When Al2Ti2O7 [#15] (at 6 GPa) is calculated with PET-MAD-S 1.6 (machine-learned potential), the atomic volume is 11 Å^3/atom. We ran r²SCAN on WCo3 [#166] and found that its atomic volume is 11 Å^3/atom. In experiments on WCo3 (P63/mmc), the volume is 11.69 Å³/atom (diffraction). We ran optB88-vdW on MoW3Se7Te [#156] and found that its atomic volume is 22 Å^3/atom. When HfZrZn2Ga4 [#139] ((110) biaxial strain, ε = -0.5%) is calculated with PET-OMat-S (machine-learned potential), the atomic volume is 17 Å^3/atom. We ran PBEsol on InGa4P4Sb [#8] and found that its atomic volume is 23 Å^3/atom. We ran r²SCAN on Y2Ni2Sn [#71] and found that its atomic volume is 20 Å^3/atom. We ran r²SCAN on Zn7S3Se4 [#44] ((001) biaxial strain, ε = -1%) and found that its atomic volume is 21 Å^3/atom. When SrGaTaO5 [C2/c] (-0.75% uniaxial strain along [010]) is calculated with PBEsol, the atomic volume is 14 Å^3/atom.